When Ru [Fm-3m, no. 225] is calculated with r²SCAN, the shear modulus is 197 GPa and the Young's modulus is 494 GPa. As measured, Ru (P63/mmc) has a Young's modulus of 414 GPa (annealed). As measured, Ru (hcp, P63/mmc) has a shear modulus of 173 GPa.
We ran r2SCAN+rVV10 on gadolinium bismuth telluride (GdBiTe3) [R3m, no. 160] and found that its shear modulus is 19 GPa and its Young's modulus is 47 GPa.
When gadolinium vanadium fluoride (GdVF6) [Fm-3m, no. 225] is calculated with r2SCAN+U, the shear modulus is 36 GPa and the Young's modulus is 94 GPa.
We ran r2SCAN+rVV10 on Cu2MgSiSeS3 [Cm, no. 8] and found that its shear modulus is 30 GPa and its Young's modulus is 80 GPa.
We ran r²SCAN on Ti5Ni2Zn4 [Pbam] and found that its shear modulus is 59 GPa and its Young's modulus is 153 GPa.
When Ca3Cu4Sn4 [Immm] is calculated with r²SCAN, the shear modulus is 35 GPa and the Young's modulus is 89 GPa.
When copper silicide (Cu5Si) [P-62m, no. 189] is calculated with r²SCAN, the shear modulus is 46 GPa and the Young's modulus is 127 GPa.
When the Re-Ir-Ga compound ReIrGa2 [Fm-3m, no. 225] is calculated with r²SCAN, the shear modulus is 83 GPa and the Young's modulus is 224 GPa.
We ran r²SCAN on beryllium indium selenide (BeIn2Se4) [I-42m, no. 121] and found that its shear modulus is 22 GPa and its Young's modulus is 56 GPa.
When periclase (MgO) is calculated with r2SCAN+rVV10, the shear modulus is 138 GPa and the Young's modulus is 326 GPa. Measurements on it find a shear modulus of 131 GPa and a Young's modulus of 332 GPa (298 K, Irtran 5).
When LiUO3 [R3c] is calculated with r2SCAN+U, the shear modulus is 60 GPa and the Young's modulus is 147 GPa.
We ran r²SCAN on barium thorium sulfide (Ba2ThS4) [I-42d, no. 122] and found that its shear modulus is 21 GPa and its Young's modulus is 56 GPa.